Calculations on the rhombohedral Ag1 Br2 Cu1(11-20) surface [R3m] (4.1 Å film) with PBEsol yield an ionization energy of 5.0 eV.
Calculations on an isolated sheet of rhombohedral Ge1 Sb2 Se4 [R3m] (1 layer) with rev-vdW-DF2 (remark: doubtful) yield an ionization energy of 5.8 eV.
Calculations on the trigonal S1 Te1 Zn2(11-20) surface [P3m1] (4.0 Å film) with PBEsol yield an ionization energy of 5.9 eV.
Calculations on the wurtzite GaP(11-20) surface (9.6 Å film) with PBEsol yield an ionization energy of 5.5 eV. Experiment gives GaP (F-43m) an ionisation energy of 6.05 eV.
Calculations on the (010) face of mohite (Cu2SnS3) (17.5 Å film) with RPBE yield an ionization energy of 4.8 eV. As measured, Cu2SnS3 (Cc) has an ionisation energy of 5.18 eV (powder, photoemission yield spectroscopy).
With LDA, we obtain for the (001) face of TiO2(B) [C2/m] (12.5 Å film) an ionization energy of 7.2 eV. In the lab, TiO2 (P42/mnm) shows an ionisation energy of 7.36 eV (single crystal, (001) face, photoelectron spectroscopy).
Calculations on the (100) surface of SnGe3 [Pmn21] (8.4 Å film, hydrogen-capped) with PBE yield an ionization energy of 4.7 eV.
With HSE06, we obtain for the cubic AlP(110) surface (9.7 Å film) an ionization energy of 6.2 eV.
With r2SCAN+D4, we obtain for the PbSb2O6-type CaSb2O6(11-20) surface (8.0 Å film) an ionization energy of 7.4 eV.
Calculations on the rock-salt PbSe(001) surface (9.2 Å film) with r²SCAN yield an ionization energy of 4.6 eV.
Calculations on the tetragonal O1 Rb1 Tl1(100) surface [P4/nmm] (12.7 Å film) with PBE yield an ionization energy of 3.4 eV.
With PBEsol, we obtain for the (100) surface of YSc2InN4 [I-4m2] (6.9 Å film) an ionization energy of 3.8 eV.